Within optB86b-vdW, Hg3In2Se6 (C2) is found to have a calculated energy gap of 0.09 eV. rhombohedral ZnZr(BO3)2 (R-3) was studied in DFT-HSE06, where its calculated energy gap equals 5.89 eV. Sn2SeS (Pmn21) was studied in r2SCAN+rVV10, where its calculated energy gap equals 0.86 eV. rhombohedral ZnSnSe2 (R3m) was studied in DFT-HSE06, where its calculated energy gap equals 0.86 eV. Within DFT-HSE06, CsRbCa2F6 (Fm-3m) is found to have a calculated energy gap of 9.03 eV. rhombohedral KScO2 (R-3m) was studied in DFT-HSE06, where its calculated energy gap equals 5.36 eV. Within DFT-HSE06, tetragonal Ca2Pb7F18 (P4_2/mnm) is found to have a calculated energy gap of 5.94 eV. La2O2Te (I4/mmm) was studied in G0W0 with spin-orbit coupling, where its calculated energy gap equals 3.16 eV. Within DFT-r2SCAN, triclinic Ba2P2TeO9 (P-1) is found to have a calculated energy gap of 4.16 eV. Within DFT-HSE06, trigonal silver iodide (AgI) (P3m1) is found to have a calculated energy gap of 2.28 eV. When AgI (cubic) is measured, the band gap is 2.8 eV. orthorhombic BaAl (Cmcm) was studied in DFT-PBEsol, where its calculated energy gap equals 0.00 eV. monoclinic Y2Ti3O9 (P2_1/m) was studied in DFT-HSE06, where its calculated energy gap equals 4.06 eV. trigonal Ba2H3Br (P-3m1) was studied in DFT-r2SCAN, where its calculated energy gap equals 2.65 eV. Within evGW0, tetragonal ReAlSi (P4/nmm) is found to have a calculated energy gap of 0.64 eV. KSbP2S6 (P21) was studied in r2SCAN+rVV10, where its calculated energy gap equals 2.48 eV. In the lab, KSbP2S6 (P21) shows an optical gap of 2.9 eV (give or take 0.1, at room temperature, by diffuse reflectance, on a powder). rhombohedral thallium(I) iodate (TlIO3) (R3m) was studied in G0W0 with spin-orbit coupling, where its calculated energy gap equals 4.15 eV. triclinic HgAlCl4 (P-1) was studied in DFT-HSE06, where its calculated energy gap equals 3.67 eV. Within DD-RSH-CAM with spin-orbit coupling, monoclinic zinc phosphorus triselenide (Zn2P2Se6) (C2/m) is found to have a calculated energy gap of 2.53 eV. Within DFT-r2SCAN, orthorhombic BaNbO3F (Cmc2_1) is found to have a calculated energy gap of 3.77 eV. Within DFT-HSE06, monoclinic Cu2SiS3 is found to have a calculated energy gap of 2.51 eV. Experimentally, it has a band gap of 2.56 eV (powder). cubic ordered CsHg0.5Cd0.5Cl3 (Fm-3m) was studied in r2SCAN+rVV10, where its calculated energy gap equals 1.06 eV. Within r2SCAN+rVV10, Ca2H2(CN2) (P-3m1) is found to have a calculated energy gap of 3.21 eV. Within DFT-HSE06, rhombohedral zirconium nitride fluoride (ZrNF) (R-3m) is found to have a calculated energy gap of 3.20 eV. triclinic TaWO5(OH) (P1) was studied in r2SCAN+rVV10, where its calculated energy gap equals 2.87 eV. Within DFT-PBEsol, tetragonal Os2Au3GaAl2 (P4/mmm) is found to have a calculated energy gap of 0.00 eV. Within DFT-HSE06, orthorhombic SrLaO2I (Cmcm) is found to have a calculated energy gap of 4.63 eV. tetragonal YScV2O8 (I-4m2) was studied in DFT-HSE06, where its calculated energy gap equals 4.31 eV. Ca6GeN2Se (Cmmm) was studied in DFT-r2SCAN, where its calculated energy gap equals 0.62 eV. Within DFT-r2SCAN, monoclinic LaBN2 (P2_1) is found to have a calculated energy gap of 2.22 eV. tetragonal titanyl sulfate (TiO(SO4)) (P4/n) was studied in DFT-HSE06, where its calculated energy gap equals 5.07 eV. ferroelectric lithium niobate (R3c) was studied in DFT-HSE06, where its calculated energy gap equals 5.12 eV. Measurements on it find a band gap of 4.19 eV (ultraviolet reflectivity). trigonal LaGeAsO6 (P312) was studied in DFT-HSE06, where its calculated energy gap equals 5.84 eV.